compound  case  theory  computed smallest direct gap [eV]  experiment
t-HfO<sub>2</sub> (100)  5.3 Å thick  HSE06@PBE  4.258  bulk HfO2 (monoclinic, P21/c): smallest direct gap = 5.61 eV (powder, 300 K, diffuse reflectance)